DFT results

VCoSi [Pnma] | DFT-PBEsol | a-axis length: 5.893 angstrom | unit cell dimension b: 3.520 angstrom | cell parameter along the c axis: 6.753 angstrom | density ρ: 6.541 g/cc | mean nearest-neighbour (NN) spacing: 2.310 angstrom | minimum distance between any two atoms: 2.222 angstrom [measured: a = 5.941 Å (powder, Guinier X-ray diffraction, on the paper's own axes)]
strontium nitride fluoride [#166], (11-20) face, 5.7 Å thin film | DFT-PBE | conduction band minimum below the vacuum level: 2.39 eV
Pb2SeTe [#166], (11-20) face, 6.6 Å thin film | DFT-PBE | work function φ: 4.28 eV
CdMnCl4 [#12] | DFT (LDA) | E_form: -1.25 eV atom⁻¹
MgCu4Sn [#216], neutral vacant Sn site, pure-element reservoirs, 24-atom supercell | DFT-PBEsol | formation energy: 2.26 eV
ditantalum pentoxide [#59], (010) face, 6.5 Å thin film | DFT-PBE | conduction band minimum below the vacuum level: 3.62 eV [measured: Ta2O5 (phase not stated): electron affinity 3.2 eV]
ZnSn3Te4 [#221] | PET-MAD-S 1.6 (machine-learned potential) | θD^el: 203.0 K
AlGaN2 [#156], (11-20) face, 7.9 Å thin film | DFT-PBEsol | valence band maximum below the vacuum level: 5.75 eV